{"compound": "Al2InAs3", "space_group": "P3m1, no. 156", "method": "GFN1-xTB (tight binding)", "atomic volume [Å³ per atom]": 23.1}
{"compound": "anhydrite (CaSO4)", "space_group": "Cmcm", "method": "DFT-PBEsol", "atomic volume [Å³ per atom]": 12.6, "expt.": "volume = 12.73 Å³/atom (diffraction)"}
{"compound": "CuAu-ordered Ga2PAs", "space_group": "P-4m2", "method": "DFT-r2SCAN", "atomic volume [Å³ per atom]": 21.5}
{"compound": "cubic perovskite TiSrO3", "system": "(001) in-plane biaxial strain of -1.6%", "method": "DFT-PBEsol", "atomic volume [Å³ per atom]": 11.5, "expt.": "unstrained TiSrO3 (Pm-3m): volume = 11.85 Å³/atom (diffraction)"}
{"compound": "Ge2SeTe", "space_group": "Cm, no. 8", "system": "Cm atomic arrangement with 50% mixed pairs", "method": "DFT-r2SCAN", "atomic volume [Å³ per atom]": 25.8}
{"compound": "Sn2Si3CGe4", "space_group": "Imm2, no. 44", "system": "(001) in-plane biaxial strain of -1%", "method": "DFT-r2SCAN", "atomic volume [Å³ per atom]": 21.1}
{"compound": "Ni3Mn2La", "space_group": "P6/mmm, no. 191", "method": "MACE-MPA-0 (machine-learned potential)", "atomic volume [Å³ per atom]": 15.5}
{"compound": "Al6Cu2Mo2Ta", "space_group": "Cm, no. 8", "system": "(001) in-plane biaxial strain of -0.8%", "method": "PET-OMat-S (machine-learned potential)", "atomic volume [Å³ per atom]": 14.9}
{"compound": "Ga3In2N5", "space_group": "R3m, no. 160", "method": "DFT (LDA)", "atomic volume [Å³ per atom]": 12.8}
{"compound": "TaTi", "space_group": "Cmmm, no. 65", "system": "uniaxial strain ∥ [100]: +1.5%", "method": "EAM (force field)", "atomic volume [Å³ per atom]": 17.9}
{"compound": "PbCdI4", "space_group": "P3m1", "system": "+3.6% biaxial strain in the (0001) plane", "method": "revPBE+D3(BJ)", "atomic volume [Å³ per atom]": 39.2}
{"compound": "TiBa3O5", "space_group": "I4/mcm, no. 140", "system": "8 GPa", "method": "rigid-ion Morse (force field)", "atomic volume [Å³ per atom]": 16.2}
{"compound": "NiPdPt2Si4", "space_group": "Pm, no. 6", "system": "(001) in-plane biaxial strain of +2%", "method": "DFT-PBEsol", "atomic volume [Å³ per atom]": 14.3}
{"compound": "Li8VO6", "space_group": "R-3", "system": "+1.5% biaxial strain in the (0001) plane", "method": "CHGNet 0.3.0 (machine-learned potential)", "atomic volume [Å³ per atom]": 8.6}
{"compound": "cubic perovskite CdCsF3", "system": "(001) in-plane biaxial strain of -1.6%", "method": "PET-OMAD-S+D3(BJ) (machine-learned potential)", "atomic volume [Å³ per atom]": 17.0}
{"compound": "rock-salt CdTe", "method": "DFT-PBEsol", "remark": "doubtful", "atomic volume [Å³ per atom]": 26.8, "expt.": "CdTe (F-43m): volume = 34.01 Å³/atom (diffraction)"}
{"compound": "GeSi2O6", "space_group": "C222, no. 21", "method": "MACE-MPA-0 (machine-learned potential)", "atomic volume [Å³ per atom]": 14.8}
{"compound": "anti-Ruddlesden-Popper Ca4P2O", "system": "(110) in-plane biaxial strain of +1.5%", "method": "PET-OMAD-S (machine-learned potential)", "atomic volume [Å³ per atom]": 21.5}
{"compound": "PbSnSSe", "space_group": "R3m, no. 160", "method": "PET-OMAD-S (machine-learned potential)", "atomic volume [Å³ per atom]": 26.0}
{"compound": "SnAg3Cu2", "space_group": "Amm2, no. 38", "system": "1.5 GPa", "method": "DFT (LDA)", "atomic volume [Å³ per atom]": 15.5}
{"compound": "Hg5CdTe6", "space_group": "Pm, no. 6", "method": "PET-OMat-S (machine-learned potential)", "atomic volume [Å³ per atom]": 37.0}
{"compound": "TiPbLa2O6", "space_group": "R-3, no. 148", "system": "(0001) in-plane biaxial strain of +3.6%", "method": "DFT-PBE", "atomic volume [Å³ per atom]": 16.3}
{"compound": "AlGa3O6", "space_group": "Cm, no. 8", "system": "uniaxial strain ∥ [010]: -0.8%", "method": "GFN1-xTB (tight binding)", "atomic volume [Å³ per atom]": 11.0}
{"compound": "SbO2F", "space_group": "P42/mmc, no. 131", "method": "SevenNet-0 (machine-learned potential)", "atomic volume [Å³ per atom]": 15.1}